CuAu II: calculated and measured properties

Volume. Calculations give 14.55 Å³/atom with r2SCAN, 15.02 Å³/atom with PBE and 14.19 Å³/atom with revTPSS. In the lab it is 14.44 Å³/atom (diffraction).